Calculations on TaSiC₂ [R3m, #160] with DFT-r2SCAN yield a V/N of 12.3 A^3/atom.
Calculations on Mg2Zn3S2Se3 [R3m] with DFT-r2SCAN yield an E_f of -1.14 eV/atom.
Calculations on In₅Al₂P₄As₃ [R3m, #160] (biaxially strained by +2.4% in the (0001) plane, cell otherwise fixed) with WC yield a calculated band-gap energy of 0.32 eV.
With DFT (LDA), we obtain for Hf₂MnVPt₄ [Cmmm, #65] a DOS within ~0.2 eV of EF of 0.942 states/eV per atom, a spin polarisation in the vicinity of the Fermi level of -9.41 % and a maximum local spin moment of 3.286 μB.
With DFT-HSE06, we obtain for Ta₃NbW₂ [P4/mmm, #123] a DOS within ~0.2 eV of EF of 0.778 states/eV per atom.
Calculations on GdZn₂Al₂ [I4/mmm, #139] with DFT-HSE06 yield a magnetic moment per atom of 1.43 Bohr magnetons per atom.
Calculations on CoAg₃C₆P₆ [P3̄1m, #162] with DFT (LDA) (remark: doubtful: it relaxed to a cell whose proportions differ from the given one's by over 8%) yield a directionally averaged hole effective mass (harmonic mean) of 1.611 m_0, a C11 of -22.61 GPa, a C12 of 64.66 GPa, a C13 of 25.44 GPa and a C33 of 60.72 GPa.
With BLYP, we obtain for rhombohedral LiNbO₃ [R3c, #161] a calculated minimum direct band gap of 3.550 eV. As measured, LiNbO3 (R3c) has a smallest direct gap of 4.12 eV (optical absorption).
Calculations on HfZr₂Cu [P4/mmm, #123] (under biaxial strain of -0.8% in the (001) plane) with DFT-HSE06 yield a DOS within ~0.2 eV of EF of 0.545 states/eV per atom, an average Fermi velocity of 3.203 10⁵ m/s, a strain energy per atom of 1.122 meV/atom and a mean in-plane stress (negative in compression) of -1.304 GPa.
Calculations on B2NP [I-42d] (-2% uniaxial strain along [100]) with PET-OMAD-S (machine-learned potential) yield a strain energy per atom of 4.653 meV/atom and a uniaxial stress (tension positive) of -8.550 GPa.
With DFT-r2SCAN, we obtain for Hf₂AlO [P6₃/mmc, #194] (at the lattice parameters of Ti₂AlO) an intrinsic resistivity at 300 K of 30.5 uOhm cm.
With DFT-r2SCAN, we obtain for InCu₂Sn₄ [R3̄m, #166] (under biaxial strain of +2% in the (112̄0) plane) a DOS within ~0.2 eV of EF of 0.382 states/eV per atom, a strain energy per atom of 4.440 meV/atom and a mean in-plane stress (negative in compression) of 1.577 GPa.
With HSE06+D3(BJ), we obtain for AuInTe2 [P1] a V/N of 28.3 A^3/atom.
Calculations on Cu₇Si [Fm3̄m, #225] with DFT-HSE06 yield a wavenumber of the lowest-lying optical phonon at the Brillouin zone centre (negative if imaginary) of 82.10 cm-1.
With DFT-PBEsol, we obtain for HfAgInSn [Pmmm, #47] an intrinsic resistivity at 300 K of 15.6 uOhm cm.
With HSE06+D3(BJ), we obtain for Ga₆Se₅S [P3m1, #156] an E_f of -0.69 eV/atom.
Calculations on KNaHOCl [Pm, #6] with DFT-r2SCAN yield a mass density of 2.103 g/cm³, a mean nearest-neighbour distance of 1.952 Å, a cell length a of 6.283 Å, a lattice parameter b of 3.823 Å, a c-axis lattice parameter of 7.878 Å and a ∠(a, c) of the conventional cell of 107.1 deg.
With DFT-r2SCAN, we obtain for Mg₃N₂ [R3̄c, #167] (external pressure of 8 GPa) a wavenumber of the lowest-lying optical phonon at the Brillouin zone centre (negative if imaginary) of 239.9 cm-1, an average lattice thermal conductivity at 300 K of 21.96 W/(m K), a κL (⊥ c, 300 K) of 21.39 W/(m K), a lattice thermal conductivity in the c direction at 300 K of 23.10 W/(m K) and an average lattice thermal conductivity of the isotopically pure crystal at 300 K of 23.06 W/(m K).
With DFT-PBEsol, we obtain for K₄H₄TeS₃ [P1, #1] (remark: doubtful) an ε(0) of 8.1.
With DFT-r2SCAN, we obtain for Zr₃Al [Pmmn, #59] an intrinsic resistivity at 300 K of 97.1 uOhm cm. In the lab, Zr3Al (Pm-3m) shows a resistivity of 93 μΩ cm (293 K).
With rVV10, we obtain for TaN2F4 [P-1] (+1.5% uniaxial strain along [001]) a DOS within ~0.2 eV of EF of 0.684 states/eV per atom, a strain energy per atom of 0.231 meV/atom and a uniaxial stress (tension positive) of 0.170 GPa.
Calculations on PbSnO₃ [R3m, #160] with HSE12s yield a calculated band-gap energy of 2.99 eV. Experiment gives PbSnO3 (Fd-3m) a band gap of 2.8 eV (powder, UV-vis diffuse reflectance).
With PET-OMAD-S (machine-learned potential), we obtain for YZn₂Ge [P4/mmm, #123] a K0 of 78 GPa.
With DFT (LDA), we obtain for SiGe [Fmmm, #69] (external pressure of 1 GPa) a wavenumber of the lowest-lying optical phonon at the Brillouin zone centre (negative if imaginary) of 99.64 cm-1.
Calculations on CaMgSe₂ [R3̄m, #166] with MS2 (remark: doubtful: it includes the strain energy of another functional's geometry) yield an E_f of -1.73 eV/atom.
Calculations on Ca4PdZn [P4/mmm] with DFT-r2SCAN yield a mass density of 3.151 g/cm³, a mean nearest-neighbour distance of 3.100 Å, a cell length a of 3.630 Å, a c-axis lattice parameter of 13.28 Å and a ⟨dNN⟩ (Pd site, 8-fold coordination) of 3.063 Å.
With DFT (LDA), we obtain for BaCaBiBr [R3̄m, #166] a V/N of 36.4 A^3/atom.
Calculations on Ta3Pd2 [I4/mmm] with DFT-PBEsol yield a C33 of 288.0 GPa, a C44 of 109.5 GPa, an unscreened plasma energy averaged over polarisation directions of 5.119 eV, a ħω_p,ab of 5.701 eV, an unscreened plasma frequency along c of 3.690 eV and a direction-averaged resistivity scaling figure of merit (ρ0λ) of 9.503 10⁻¹⁶ Ω m².
With DFT-PBEsol, we obtain for Ca2ZnO3 [C2/m] an E_f of -2.43 eV/atom.
With PET-OMAD-S (machine-learned potential), we obtain for KNaLi₂Be₄Sb₃P [Cm, #8] a VRH shear modulus G of 24.85 GPa, a Hill Young's modulus EH of 61.66 GPa, a highest Γ-point phonon frequency of the simulation cell of 541.8 cm-1, a Poisson's ratio νH in the Hill approximation of 0.241, a polycrystalline longitudinal elastic wave velocity vl of 4.447 km s⁻¹ and a S-wave velocity of the polycrystalline material of 2.599 km s⁻¹.
Calculations on chalcopyrite MgSiN₂ (under biaxial strain of +3% in the (001) plane) with HSE06+BSE yield a 589 nm refractive index with excitonic contributions included of 2.173.
Calculations on Sr₂SnS₃ [C2/c, #15] with DFT-PBEsol yield an E_f of -1.62 eV/atom.